stannite SnCdCu₂Te₄, -1.6% [001] uniaxial strain by r²SCAN+rVV10 → volume per atom 29.6 Å³ per atom
Cd₂BaSb (P4mm, No. 99) by AM05 → volume per atom 31.7 Å³ per atom
NiCoIn₂Sb₂ (R3m, No. 160), (101̄0)-plane biaxial strain: -1% by r2SCAN meta-GGA → volume per atom 19.4 Å³ per atom
Cd₅Pt (Cmmm, No. 65) by r2SCAN meta-GGA → volume per atom 19.3 Å³ per atom
cubic tetranickel nitride, (001)-plane biaxial strain: -1.2% by CHGNet 0.3.0 (machine-learned potential) → volume per atom 10.2 Å³ per atom
Ni₃Mo (Pm3̄n, No. 223) by OFR2 → volume per atom 11.7 Å³ per atom; vs measured: Ni3Mo (Pmmn): volume = 11.90 Å³/atom (diffraction)
akimotoite (magnesium metasilicate) (R3̄, No. 148) by rigid-ion Morse (force field) → volume per atom 9.3 Å³ per atom; vs measured: volume = 8.75 Å³/atom (diffraction)
Sn₃Ge₃S₃TeSe₂ (Cm, No. 8) by r2SCAN meta-GGA → volume per atom 25.7 Å³ per atom
ZnCd₃Se₄ (R3m, No. 160), P = 3 GPa by Stillinger-Weber (force field) → volume per atom 25.1 Å³ per atom
PdPtSi (F-43m) by DFT (PBEsol) → volume per atom 15.2 Å³ per atom
RhScMg (I4mm, No. 107) by HSE06 hybrid DFT → volume per atom 18.4 Å³ per atom
NO2 (P-1), at 4 GPa by SevenNet-l3i5+D3(BJ) (machine-learned potential) → volume per atom 11.0 Å³ per atom; vs measured: NO2 (P21/c) at ambient pressure: volume = 13.54 Å³/atom (228 K, diffraction)
Cs2LiAlF6 (P-3m1) by r2SCAN meta-GGA → volume per atom 16.5 Å³ per atom
Mg2Zn3Al (R-3m), +1.6% biaxial strain in the (0001) plane by N12 → volume per atom 17.1 Å³ per atom
Ir2As2TeSe (P21) by r2SCAN meta-GGA → volume per atom 18.9 Å³ per atom
Ca₃BaS₄ (P4/mmm, No. 123), P = 2 GPa by r²SCAN+SOC → volume per atom 25.2 Å³ per atom
GaSc₂ (I4/mmm, No. 139) by HSE06 hybrid DFT → volume per atom 20.9 Å³ per atom
AlRu₂Nb (Fm3̄m, No. 225), +1.5% [111] uniaxial strain by optB88-vdW → volume per atom 15.0 Å³ per atom; vs measured: unstrained AlRu2Nb (Fm-3m): volume = 14.43 Å³/atom (diffraction)
GaIn₃As₃Sb (Pmm2, No. 25) by HSE06 hybrid DFT → volume per atom 28.5 Å³ per atom
Cu2O (Pn-3m) by PET-MAD-S 1.6 (machine-learned potential) → volume per atom 12.7 Å³ per atom; vs measured: volume = 12.97 Å³/atom (diffraction)
Ni₂SrAs₂ (I4/mmm, No. 139) by HSE06 hybrid DFT (remark: doubtful: it relaxed to a cell whose proportions differ from the given one's by over 8%) → volume per atom 17.4 Å³ per atom
NiCoHfSi₃ (R3m, No. 160), P = 4 GPa by r²SCAN-L → volume per atom 14.2 Å³ per atom
CdBeO₂ (I4̄2d, No. 122), P = 12 GPa by PET-OMat-S (machine-learned potential) → volume per atom 10.0 Å³ per atom
AgRh₂Ca₂ (C2/m, No. 12) by MACE-MPA-0 (machine-learned potential) → volume per atom 21.7 Å³ per atom